At the PBE+D3(BJ) level, Mo2S3Se (space group P3m1) (+3.6% uniaxial strain along [11-20]) shows a lattice constant a of 3.188 angstrom, a c of 12.17 angstrom, a crystallographic density Dx of 5.572 g/cm3, an average distance from each atom to its closest neighbor of 2.411 angstrom, a shortest S–X distance (X in the first shell) of 2.388 angstrom and a longest S–X distance (X = first-shell neighbor) of 2.427 angstrom. At the HSE03 level, KLaHfTiO6 (space group F-43m) (at 8 GPa) shows a calculated direct band gap of 3.688 eV. At the PET-MAD-S 1.6 (machine-learned potential) level, Ca2Y2CP2 (space group P-6m2) (remark: without LO-TO splitting) shows a highest phonon wavenumber at q = 0 (without LO–TO splitting) of 441 1/cm. At the r2SCAN level, an isolated sheet of Hf2S3Se (+3% uniaxial strain in its plane, at right angles to a shortest lattice vector) shows an E_vac − E_VBM of 6.3 eV. At the HSE06@PBE level, PbSnO2 (space group P4mm) shows a calculated direct band gap of 2.494 eV. According to r2SCAN, SnC (tin carbide) (space group Cm) (remark: doubtful: it includes the strain energy of another functional's geometry) has a formation enthalpy of 0.9 eV per atom. At the PBEsol level, Li2CdSnSi2 (space group R3m) (on the lattice of Li2CdSnGe2) shows an average distance from each atom to its closest neighbor of 2.646 angstrom and a ⟨d⟩ from the Si site to its 8 NNs of 2.728 angstrom. According to PBE+D3(BJ), WMoS2Se2 (space group P-6m2) (+1.5% biaxial strain in the (0001) plane) (remark: without LO-TO splitting) has a highest phonon wavenumber at q = 0 (without LO–TO splitting) of 447 1/cm. At the PBE+D3(BJ) level, CdI2-type platinum diselenide (remark: doubtful) shows a density of states within about 0.2 eV of the Fermi energy of 0.234 states/eV per atom and a ⟨vF⟩ of 4.331 10⁵ m/s. According to PBE, MgSnP2 (space group Ima2) has a mean atomic volume of 22 Å3/atom. At the LDA level, NbZr2O6 (space group P-3m1) shows a density of states within about 0.2 eV of the Fermi energy of 0.668 states/eV per atom. According to r2SCAN, W2MoGeSi5 (space group Cm) (+3% biaxial strain in the (001) plane) has a lattice constant a of 8.107 angstrom, a lattice constant b of 4.704 angstrom, a c of 7.902 angstrom, a crystallographic density Dx of 8.684 g/cm3, an average distance from each atom to its closest neighbor of 2.598 angstrom and a shortest W–X distance (X in the first shell) of 2.569 angstrom. At the MACE-MPA-0 (machine-learned potential) level, TaTi3Si3Ge (space group Pmm2) shows a wavenumber of the lowest-lying optical phonon at the Brillouin zone centre (negative if imaginary) of -61.87 1/cm. At the PBEsol level, Li2CdGe (space group Fm-3m) (remark: doubtful) shows a ⟨vF⟩ of 8.801 10⁵ m/s. At the PBE+U level, TiVO4 (space group Pmn21) (+0.5% biaxial strain in the (001) plane) shows a calculated bandgap of 1.2 eV. According to HSE03, Sr2CaHf3O9 (space group P4/mmm) has a calculated direct band gap of 5.408 eV. At the PET-MAD-S 1.6 (machine-learned potential) level, InGaAl4N6 (space group Cm) shows a G_VRH of 109.2 GPa, a Young's modulus (Voigt–Reuss–Hill average) of 275.3 GPa, a VRH Poisson's ratio of 0.260, an empirically estimated Vickers hardness of 16.49 GPa, a longitudinal sound velocity vl (polycrystalline) of 8.581 km s⁻¹ and an isotropic aggregate VS of 4.885 km s⁻¹. At the HSE06 level, Pb2Sn8Se5Te5 (space group Cm) shows a calculated direct band gap of 0.346 eV. At the PBE level, Mo3C2P (space group R32) shows a formation enthalpy of -0.2 eV per atom. According to PBEsol, AgBiS2 (silver bismuth sulfide) (space group R-3m) (+1.2% uniaxial strain along [11-20]) (remark: without LO-TO splitting) has a highest phonon wavenumber at q = 0 (without LO–TO splitting) of 250 1/cm. According to HSE06, Al2PSb (space group R3m) (on the lattice of Ga2PSb) has a calculated direct band gap of 1.152 eV. According to HSE06, cubic perovskite sodium tantalate (+3% uniaxial strain along [001]) has a calculated direct band gap of 4.298 eV. When unstrained NaTaO3 (perovskite, Pnma) is measured, the band gap is 4.0 eV (powder, solid-state synthesis at 850 °C). At the PBE+rVV10L+U level, GeSi3O8 (space group C2) shows a mh* (harmonic average over directions) of 2.485 m0. At the LDA level, SnTe2 (tin ditelluride) (space group Fd-3m) (-3% biaxial strain in the (001) plane) (remark: doubtful) shows an energy difference ΔE with respect to the unstrained lattice of 7.791 meV/atom. According to PET-OMAD-S (machine-learned potential), Pt2Ge (space group P63/mmc) (at 5 GPa) has a mean atomic volume of 15 Å3/atom. According to HSE06, Co3Al2GeO8 (space group Imm2) (-0.75% uniaxial strain along [100]) has a max. atomic spin moment ms of 2.504 μ_B. According to r2SCAN, niobium indium carbide MAX phase (space group P63/mmc) (+1.5% biaxial strain in the (11-20) plane) has a perpendicular strain ε⊥ along the (11-20) normal of -0.916 %. At the PBE+D3(BJ) level, high-temperature clinoenstatite (MgSiO3) (space group C2/c) (+1% biaxial strain in the (010) plane) shows a calculated bandgap of 4.5 eV. Experimentally, unstrained MgSiO3 (enstatite, Pbca) has a band gap of 8.8 eV (300 K, normal-incidence specular reflectance). At the LDA level, MoReS3Se (space group P3m1) (remark: doubtful: it includes the strain energy of another functional's geometry) shows a formation enthalpy of -0.7 eV per atom. At the rSCAN level, hcp Ni (space group P63/mmc) (+1.5% biaxial strain in the (0001) plane) shows a magnetic moment per atom of 0.7 μB per atom. In experiments on unstrained Ni (fcc, Fm-3m), the saturation moment per atom is 0.61 μB (0 K). According to r2SCAN, HfMo5CN5 (space group P3m1) (-4.5% biaxial strain in the (11-20) plane) has a density of states within about 0.4 eV of the Fermi energy of 0.393 states/eV per atom, an energy difference ΔE with respect to the unstrained lattice of 100.7 meV/atom and an average in-plane normal stress (+ tensile, − compressive) of -35.33 GPa. At the PET-OMAD-S (machine-learned potential) level, 2H-gallium phosphide shows a mean atomic volume of 20 Å3/atom. Measurements on GaP (F-43m) find a volume of 20.24 Å³/atom (diffraction).